Computed values

crystal, space group, system, method, calculated lowest direct bandgap [eV], experiment
BiScSTe2, -, "atomically thin sheet, biaxial in-plane strain ε = +2%", HSE06, 1.383, -
Sc3Si2N3O4, "I-4m2, #119", under 5 GPa, TPSS, 2.322, -
Al5P3As2, "I-4m2, #119", ε_biax = -0.75% in the (110) plane, HSEsol, 2.131, -
rocksalt ScN, "Fm-3m, #225", -, r²SCAN, 1.293, smallest direct gap = 2.1 eV (rock-salt)
SnMoTeO8, P3m1, -, PBE+D3(BJ), 1.536, -
AlN, Fm-3m, -1.6% biaxial strain in the (111) plane, GW (G0W0@PBE), 7.677, "AlN (F-43m): smallest direct gap = 5.93 eV (film, spectroscopic ellipsometry)"
GaBNP, "P3m1, #156", -, HSE06@PBE, 1.250, -
InPO3, "R3m, #160", -, rev-vdW-DF2, 1.099, -
BaSrTi2O6, I4mm, +1% uniaxial strain along [100], PBE, 1.819, "BaSrTi2O6 (alloy, Pm-3m): smallest direct gap = 3.96 eV (film, optical transmittance)"
cubic diamond (C), -, ε_biax = -0.5% in the (001) plane, HSE06, 6.938, unstrained C (Fd-3m): smallest direct gap = 7.3 eV (ultraviolet reflectance with Kramers-Kronig analysis)
KScO2, "I41/amd, #141", -, r²SCAN, 3.102, -
CdZn3Te4, "Amm2, #38", uniaxial strain ∥ [001]: +2.4%, TPSS, 0.959, -
2H-WSe2, -, -, r2SCAN+rVV10, 1.502, smallest direct gap = 1.73 eV (2H)
NiPS3, C2/m, +1.8% shear strain between [010] and [001], rev-vdW-DF2, 0.623, unstrained NiPS3 (C2/m): band gap = 1.6 eV
NaBiZr2O6, "P4/mmm, #123", -, PBE, 2.460, -
Mg2InAl3O8, Cm, on the lattice of Cd2InAl3O8, PBEsol, 2.630, -